Calculated properties

| Formula | Symmetry | System | Functional | Remark | Result | measured |
|---|---|---|---|---|---|---|
| Ga₂TeSe₂ | I4₁md, No. 109 | - | AMSET without the carriers' screening of phonons (r2SCAN's bands fitted to HSE06's, with spin-orbit coupling) | - | mobility of electrons at 600 K by AMSET 34 cm²/(V s); peak power factor with electrons at 600 K by AMSET 18.1 μW/(cm K²); Seebeck coefficient with 10¹⁹ electrons per cm³ at 600 K by AMSET -394 μV/K; peak figure of merit with electrons at 600 K for an assumed lattice 0.73; mobility of electrons at 600 K by AMSET along the second-best axis 33 cm²/(V s); rate at which polar phonons scatter electrons in the pure crystal at 600 K 112.2 per ps | - |
| NaInGeSe₄ | I4̄, No. 82 | - | G₀W₀@r2SCAN | - | computed excess of the least direct gap over the band gap by G0W0, before the exciton 0.00 eV | - |
| ordered Mg₀.₅Zn₀.₅Se (100) surface | Pmn2₁, No. 31 | - | r2SCAN+rVV10 | - | surface energy 0.58 J/m² | - |
| R-diniobium pentoxide | - | - | r2SCAN0 | without LO-TO splitting | highest zone-center phonon frequency 858 cm⁻¹ | highest zone-centre phonon = 995 cm⁻¹ (N, 298 K) |
| ordered Hf₀.₇₅Zr₀.₂₅O₂ (120) surface | P2, No. 3 | - | DFT (r2SCAN) | - | surface energy 1.59 J/m² | - |
| pseudowollastonite-type strontium metagermanate | - | - | r2SCANh | - | formation energy -2.53 eV per atom | - |
| Ge₃TeSe₂ | P3m1, No. 156 | - | r2SCAN with independent particles and HSE06's gap, where absorption reaches 1 per μm | by direct transitions alone, 0.15 eV above the indirect gap | photon energy at which absorption reaches 1 per μm 0.86 eV | - |
| Mg₂Au (112) surface | I4/mcm, No. 140 | - | DFT (r2SCAN) | - | surface energy 0.98 J/m² | - |
| SrCu₂O₂ | I4₁/amd, No. 141 | - | an optimally tuned hybrid with spin-orbit coupling | - | computed band gap 3.66 eV | band gap = 3.3 eV |
| Mg₂CdSeS₂ | P3m1, No. 156 | - | r2SCAN+rVV10 | - | formation energy -1.30 eV per atom | - |
| Ra₃SbO | Pm3̄m, No. 221 | - | r2SCAN+rVV10 | - | net magnetic moment 0.00 μB per atom | - |
| Zr₃IrN | Cmcm, No. 63 | - | DFT (r2SCAN) | - | phonon-limited resistivity at 300 K along the best direction in r2SCAN 29.89 μΩ cm | - |
| SrZnSe2 | P-4m2 | (111) surface | r2SCAN+rVV10 | perhaps lowered by a distortion | surface energy 0.55 J/m² | - |
| CdZn4Se5 | I-4m2 | - | perturbation theory (r2SCAN) | - | electronic permittivity, as AMSET was given it 6.5 | - |
| La₄Pt₂I₃ | P3̄m1, No. 164 | - | Boltzmann equation in r2SCAN+rVV10 | - | share of the lattice thermal conductivity that is tunnelling between modes at 300 K by the Boltzmann equation in r2SCAN 5.98 %; mean width of the phonons, as a share of their frequency, in r2SCAN with dispersion forces at 300 K 1.9 % | - |
| Th5SiS4 | Immm | - | DFT (r2SCAN) | - | bulk modulus 114 GPa | - |
| TbSBr | P2₁/c, No. 14 | - | r2SCAN+rVV10 | - | lattice thermal conductivity along a at 300 K by the Boltzmann equation in r2SCAN 1.63 W/(m K); lattice thermal conductivity along b at 300 K by the Boltzmann equation in r2SCAN 2.73 W/(m K); lattice thermal conductivity along c at 300 K by the Boltzmann equation in r2SCAN 2.34 W/(m K); free path beyond which half of the heat is carried at 300 K by the Boltzmann equation in r2SCAN 11.2 nm; mean lattice thermal conductivity with one isotope of each element at 300 K by the Boltzmann equation in r2SCAN 2.27 W/(m K); share of the heat-carrying phonons' scattering that is by four-phonon collisions at 300 K by the Boltzmann equation in r2SCAN 7.0 % | - |
| Sc6Se2S | P21/c | - | DFT (PBEsol) | - | resistivity at 300 K of a square wire 8 nm wide 159.3 μΩ cm | - |
| NdNiPt₂Si | P4mm, No. 99 | - | DFT (r2SCAN) | - | product of λ and the phonons' mean square energy in r2SCAN 142 meV²; logarithmic mean energy of the phonons that couple 14.9 meV | - |
| GeV₂O₆ | P1̄, No. 2 | - | r2SCAN+U | - | computed least direct gap 0.89 eV | - |
| stannite-type CuZn₂InS₄ | - | temperature: 300, mass of: S, mass: 12.0 | Boltzmann equation in r2SCAN, with S's mass set to 12 | - | mean lattice thermal conductivity at 300 K by the Boltzmann equation in r2SCAN, with one element's mass changed 15.12 W/(m K); lattice thermal conductivity in its best direction at 300 K by the Boltzmann equation in r2SCAN, with one element's mass changed 15.40 W/(m K); lattice thermal conductivity in its worst direction at 300 K by the Boltzmann equation in r2SCAN, with one element's mass changed 14.57 W/(m K); ratio of the best direction's lattice thermal conductivity to the worst's at 300 K by the Boltzmann equation in r2SCAN, with one element's mass changed 1.06; mean lattice thermal conductivity with one isotope of each element at 300 K by the Boltzmann equation in r2SCAN, with one element's mass changed 15.44 W/(m K); mean width of the phonons, as a share of their frequency, at 300 K by the Boltzmann equation in r2SCAN, with one element's mass changed 1.31 % | - |
| minium (trilead tetraoxide) | - | - | r2SCANh | - | net magnetic moment 0.00 μB per atom | - |
| Sr4Ti3O10 | I4/mmm | - | DFT (r2SCAN) | without LO-TO splitting | highest zone-center phonon frequency 738 cm⁻¹ | - |
| InSb₃S₆ | Cmc2₁, No. 36 | - | r2SCAN+rVV10 | - | density 4.28 g/cm³; energy above competing phases 107 meV/atom; cohesive energy 3.28 eV/atom | - |
| Al2CS | P-3m1 | - | DFT (r2SCAN) | - | formation energy -0.73 eV per atom | - |
| Mo₂C (molybdenum hemicarbide) | P3̄1m, No. 162 | - | isotropic Eliashberg theory in r2SCAN | - | superconducting temperature by isotropic Eliashberg theory in r2SCAN 15.2 K | Mo2C (phase not stated): superconducting temperature = 2.78 K (possibly carbon-deficient) |
| SrFeSbO₆ (112̄2) surface | P312, No. 149 | - | DFT (r2SCAN) | - | surface energy 0.99 J/m² | - |
| BaRhBi₂ | Cmcm, No. 63 | - | DFT (PBEsol) | - | density 9.40 g/cm³; energy above competing phases -30 meV/atom; states at Fermi level 0.49 per eV per atom | - |
| CoGa | P21 | (012) surface | DFT (r2SCAN) | - | surface energy 1.59 J/m² | - |
| TbScTe | P4/nmm | - | DFT (PBEsol) | - | bulk modulus 75 GPa | - |
| LiZnPS4 | I-4 | - | r2SCAN+rVV10 | - | computed band gap 3.00 eV | optical gap = 3.38 eV (at an unstated temperature) |
| SiSe | Pnma | - | r2SCAN+D4 | - | shear modulus 18 GPa; Young's modulus 43 GPa | - |